How well do first-principles methods describe zircon-type ThGeO4?

Density
- expt.: 7.16 g/cm³ (zircon (β), X-ray density)
- calculated, r²SCAN+rVV10: 7.14 g/cm³
- calculated, PBE: 6.95 g/cm³
- calculated, HSE06: 7.13 g/cm³
- calculated, HSEsol: 7.27 g/cm³
- calculated, r2SCAN: 7.09 g/cm³

Volume
- expt.: 14.24 Å³/atom (diffraction)
- calculated, SevenNet-0 (machine-learned potential): 14.69 Å³/atom
- calculated, PBE: 14.68 Å³/atom
- calculated, MACE-MPA-0 (machine-learned potential): 14.64 Å³/atom
- calculated, r2SCAN: 14.39 Å³/atom
- calculated, HSEsol: 14.03 Å³/atom
- calculated, r²SCAN+D3(BJ): 14.3 Å³/atom
- calculated, LDA: 14.01 Å³/atom
- calculated, PBEsol: 14.25 Å³/atom
- calculated, r²SCAN+rVV10: 14.29 Å³/atom
- calculated, HSE06: 14.31 Å³/atom
- calculated, revTPSS: 14.47 Å³/atom

Lattice constant c
- expt.: 6.52 Å (zircon)
- expt.: 6.542 Å (powder diffraction refinement)
- calculated, r2SCAN: 6.555 Å

Lattice constant a
- expt.: 7.24 Å (zircon, 300 K, powder neutron diffraction)
- expt.: 7.238 Å (powder X-ray diffraction)
- calculated, r2SCAN: 7.259 Å

Bulk modulus
- expt.: 186 GPa (zircon)
- expt.: 184 GPa (zircon, 300 K, high-pressure powder x-ray diffraction)
- expt.: 166 GPa (zircon, powder, 298 K, 3rd order Birch-Murnaghan fit, high-pressure X-ray diffraction)
- calculated, r²SCAN+rVV10: 173 GPa
- calculated, r2SCAN: 169 GPa
- calculated, PBEsol: 166.1 GPa
- calculated, MACE-MPA-0 (machine-learned potential): 148.7 GPa

Thermal expansion at 300 K
- expt.: 4.2 10⁻⁶/K (β, zircon, along c, 293 to 793 K)
- expt.: 5 10⁻⁶/K (β, zircon, along c, 293 to 1293 K)
- expt.: 2.3 10⁻⁶/K (β, zircon, along a, 293 to 1293 K)
- calculated, r²SCAN, fully quasi-harmonic: 2.5 10⁻⁶/K
- calculated, r²SCAN, quasi-harmonic to first order: 2.4 10⁻⁶/K